Calculations on CdMgSSe(010) surface [Pmc21] (21.5-Å-thick slab) with HISS yield a theoretical direct gap Eg,dir of 3.094 eV. Calculations on RuW2Se4(001) surface [P-1] (13.4-Å-thick slab) with GW (G0W0 from r²SCAN) yield a theoretical direct gap Eg,dir of 1.225 eV. Calculations on Bi2Ba4S(001) surface [C2/m] (8.4-Å-thick slab) with HSE06 hybrid DFT yield a theoretical direct gap Eg,dir of 1.018 eV. With HISS, we obtain for the (11-20) surface of SrHfP2 [R3m] (5.7 Å film) a theoretical direct gap Eg,dir of 0.860 eV. Calculations on Al2InPSb2(11-20) surface [P3m1] (10.7-Å-thick slab) with rev-vdW-DF2 yield a theoretical direct gap Eg,dir of 0.941 eV. Calculations on ordered In0.5Al0.5Bi(110) surface [I-42d] (9.3-Å-thick slab) with vdW-DF3-opt1 yield a theoretical direct gap Eg,dir of 0.428 eV. Calculations on the (010) surface of SrMg2CrN4 [Pmn21] (11.2 Å film) with r2SCAN meta-GGA yield a theoretical direct gap Eg,dir of 1.673 eV. Calculations on SnPbO3 [R-3] with HSE06 hybrid DFT (remark: doubtful: it relaxed to a cell whose proportions differ from the given one's by over 8%) yield a theoretical direct gap Eg,dir of 4.419 eV. In experiments on SnPbO3 (Fd-3m), the band gap is 2.8 eV (powder, UV-vis diffuse reflectance).